First-principles data

Formula & Space group & Case & Functional & Remark & Result & lab value \\
\hline
scandium platinum sulfide ScPt$_5$S & P4/mmm & - & DFT-PBEsol & without LO-TO splitting & top zone-centre optical mode 294 cm⁻¹ & - \\
La2Rh & P-3m1 & - & DFT-PBEsol & - & elastic constant C$_{13}$ 12.97 GPa; elastic constant C$_{33}$ 35.65 GPa; elastic constant C$_{44}$ 8.62 GPa; polarization-averaged intraband plasma energy 3.962 eV; intraband plasma frequency ω$_p$ (E ∥ ab) 4.094 eV; free-carrier plasma energy in the c direction 3.684 eV & - \\
HgMoN2 & P63mc & - & hybrid DFT (HSE06) & - & calculated electronic band gap 0.00 eV & - \\
BCl$_3$ (boron(III) chloride) & P6$_3$/m & at 3 GPa & HSE06+D3 & - & calculated electronic band gap 5.72 eV & - \\
Ba-In-Ga compound BaInGa$_3$ & I$\bar{4}$m2 & - & r2SCAN+rVV10 & - & density of electronic states g(E) within roughly 0.2 eV on either side of the Fermi level 0.208 states/eV per atom & - \\
Cu-In compound CuIn & P6$_3$/mmc & -3% uniaxial strain along [1-100] & hybrid DFT (HSE06) & doubtful: the k-mesh, or the interpolation on it, may be too coarse & strain energy 2.969 meV atom⁻¹; uniaxial stress σ (positive in tension) -0.172 GPa & - \\
Ta$_3$Nb$_3$As$_3$Sb$_2$P & C2 & -2.25% biaxial strain in the (001) plane, other dimensions held & hybrid DFT (HSE06) & - & calculated electronic band gap 0.00 eV & - \\
copper zinc chloride Cu$_2$ZnCl$_4$ & I$\bar{4}$2m & - & HISS+SOC & - & calculated E$_g$^dir 3.926 eV; hole effective mass (harmonic mean over directions) 1.683 mₑ; VRH shear modulus G 9.41 GPa; Young's modulus E in the Hill approximation 24.50 GPa; elastic constant C$_{11}$ 25.94 GPa; elastic constant C$_{12}$ 14.79 GPa & - \\
4H-germanium & - & -0.8% uniaxial strain along [11-20] & Tersoff (force field) & - & lowest zone-center optical phonon frequency (negative if imaginary) 75.50 cm⁻¹ & - \\
Ca-Sc-Cu-Ga compound CaScCu$_2$Ga$_2$ & P$\bar{3}$m1 & - & DFT-PBEsol & - & lowest zone-center optical phonon frequency (negative if imaginary) 98.78 cm⁻¹; ab-plane electron-phonon resistivity at 300 K 15.57 uOhm cm; phonon-induced electrical resistivity in the c direction at 300 K 19.55 uOhm cm; λ$_{ep}$ 0.273; electronic MFP λ$_e$ (T = 300 K) 9.646 nm & - \\
Zn$_6$SSe$_2$Te$_3$ & Pm & - & DFT (LDA) & - & hole effective mass (harmonic mean over directions) 0.211 mₑ & - \\
Sb$_2$AlAs$_3$ & P$\bar{3}$m1 & - & WC & - & V/N 22.1 A^3/atom & - \\
hcp copper & - & - & BEEF-vdW & - & V/N 12.3 A^3/atom & Cu (Fm-3m): volume 11.81 Å³/atom (diffraction) \\
LaSbS$_2$F$_2$ & Pmn2$_1$ & +2.25% biaxial strain in the (001) plane & DFT (LDA) & - & strain energy 6.306 meV atom⁻¹; mean in-plane stress (negative in compression) 2.572 GPa & - \\
TaCuSe2 & P63mc & - & v2-sregTM & - & density of electronic states g(E) within roughly 0.2 eV on either side of the Fermi level 0.049 states/eV per atom & - \\
iron gallium silicide FeGa$_2$Si & P6$_3$/mmc & -3.6% biaxial strain in the (0001) plane & vdW-DF3-opt1 & - & V/N 13.0 A^3/atom & - \\